First-principles data

[r²SCAN] Co1 Pt5 (Amm2), point defect Ni(Pt) (site 3 of 5), substitution level 1/30: DOS within ~0.4 eV of E_F = 1.024 states/eV per atom, spin polarization ratio near the Fermi energy = -27.05 %, net spin magnetisation per cell = 23.25 Bohr magnetons, maximum site-projected spin moment = 2.283 Bohr magnetons
[PBEsol] Cs2 Hg3 Se4 (C2/m), point defect Au(Hg) (next to 4 Se), substitution level 1/12: cell parameter a = 13.82 Å, b-axis lattice constant = 14.34 Å, c-axis lattice parameter = 6.562 Å, average bond length at the dopant site (4 nearest neighbors) = 2.696 Å, per-atom volume change ΔV/V_0 = 0.107 %
[HISS] Al3 V2 (P4/m), (100) slab, 9.0 Å thick: E_vac − E_F = 3.7 eV
[HSE06] Na1 O6 Pb2 Sc1 (R3): theoretical largest eigenvalue gap in the neighborhood of the Fermi level = 2.014 eV, theoretical occupied-unoccupied gap = 2.014 eV
[PET-OMAD-S (machine-learned potential)] Sn2 Ta1 (Fddd): average volume per atom = 22 Å^3/atom [measured: volume = 22.04 Å³/atom (diffraction)]
[AM05] Ge2 Sb1 Te4 (P-1), point defect Se(Te) (5-fold site), substitution level 1/20: DOS within ~0.4 eV of E_F = 0.350 states/eV per atom
[r²SCAN] ordered W2.5Mo0.5Ni (P-4m2): bulk modulus B = 291 GPa
[r²SCAN] Au1 Ba1 S3 Sc1 (Cmcm) (remark: doubtful): m_h* (harmonic average over directions) = 0.859 m₀
[PBEsol] Mo1 Nb2 Ta1 W4 (Pmmm), neutral point defect W(Nb), 32 atoms per supercell, pure elements as reference: formation enthalpy = 0.0 eV
[vdW-DF3-opt2] Ca4 Pb1 Te5 (I4/mmm), (110) slab, 9.5 Å thick: theoretical electronic band gap = 1.2 eV
[rVV10] Bi3SbSeTe5 (Cm), neutral Bi vacancy (site 2 of 3), 30-atom cell (remark: doubtful): net spin magnetisation per cell = 0.409 Bohr magnetons, maximum site-projected spin moment = 0.095 Bohr magnetons
[HSE06] ordered V2Hf0.5Ti0.5O5 (Amm2): cell parameter a = 10.06 Å, b-axis lattice constant = 3.757 Å, c-axis lattice parameter = 9.977 Å